DFT results

| compound | space group | case | measured | functional | remark | average volume per atom [A^3/atom] |
|---|---|---|---|---|---|---|
| S | P3221 | +1.5% uniaxial strain along [0001] | unstrained S (Fddd): volume 25.32 Å³/atom (diffraction) | r2SCAN+D3(BJ) | - | 24.0 |
| InPd7 | I4/mmm | at 5 GPa | - | OFR2 | - | 14.8 |
| C6H16B2Cl4N2 | P-1 | +4.5% biaxial strain in the (001) plane | - | HSE06+D3 | - | 10.6 |
| O3SZn4 | I-42m | - | - | SG4 | - | 13.4 |
| Sn4S3Se | Amm2 | at 3 GPa | - | r2SCAN+rVV10 | - | 23.1 |
| CoGe2V3 | P3m1 | - | - | GGA-PBEsol | - | 12.7 |
| H2La2STe | P-3m1 | +3% uniaxial strain along [1-100] | - | HSE | - | 20.5 |
| Mo3ReSe4Te4 | Pm | -0.5% uniaxial strain along [010] | - | r2SCAN+rVV10 | - | 23.0 |
| C11H24Cl6In2Te2 | P-1 | - | - | HSE06+D3 | - | 13.7 |
| Au2Nb | P6/mmm | - | volume 16.89 Å³/atom (diffraction) | HSE | - | 17.1 |
| ZrTaNb | P3m1 | -2.4% biaxial strain in the (0001) plane | - | SevenNet-0 (machine-learned potential) | - | 19.3 |
| BiSTeTl | R3m | - | - | optPBE-vdW | - | 32.4 |
| Nb4Ru5Ag | C2/m | - | - | BEEF-vdW | - | 16.1 |
| Mn8Sn | I4/mmm | +2% uniaxial strain along [001] | - | GGA-PBEsol | - | 11.5 |
| n-butane (C4H10) | - | at 3 GPa | - | r2SCAN+D3(BJ) | - | 6.2 |
| Rb2Ge2Se5 | P21/c | - | - | r2SCAN+rVV10 | - | 33.4 |
| Nb2PtS8Ti | P3m1 | - | - | r2SCAN+D3(BJ) | - | 19.2 |
| Cd2Hg2Se5Zn | I-4m2 | - | - | PET-MAD-S 1.6 (machine-learned potential) | - | 27.9 |
| As4BeGe2Sn | I-42m | - | - | optPBE-vdW | - | 24.9 |
| NiAgPd3Al | P-6m2 | - | - | EAM (force field) | - | 15.2 |
| P | R-3m | at 6 GPa | P (Cmce) at ambient pressure: volume 19.03 Å³/atom (293 K, diffraction) | SCAN+rVV10 | - | 19.1 |
| GaInSe3 | P6_3/mmc | - | - | MACE-MPA-0 (machine-learned potential) | - | 25.6 |
| Mo3As | Pm-3n | - | - | MACE-MPA-0 (machine-learned potential) | - | 15.3 |
| W3MoSi8 | Cmmm | - | - | r²SCAN | - | 13.4 |
| Mo2V7 | C2/m | at 2 GPa | - | GGA-PBEsol | - | 13.3 |
| CdMg4Se2Te3 | C2/m | at 1.5 GPa | - | PET-OMat-S (machine-learned potential) | - | 24.4 |
| LaMn2 | Fd-3m | - | - | DFT-LDA | not the ground state; doubtful | 15.7 |
| Ir2Ti3V3 | R32 | - | - | r²SCAN | - | 14.4 |
| Ta2GaC MAX phase | P63/mmc | -1% biaxial strain in the (0001) plane | - | GGA-PBEsol | - | 13.9 |
| CoMnSi2Ti | I-4m2 | - | - | r²SCAN | doubtful | 13.5 |
| Mg2Pt3Sc2 | R-3m | -1.5% biaxial strain in the (0001) plane | - | GGA-PBEsol | - | 18.0 |
| marshite (CuI) | - | - | volume 27.74 Å³/atom (diffraction) | GGA-PBEsol | - | 26.7 |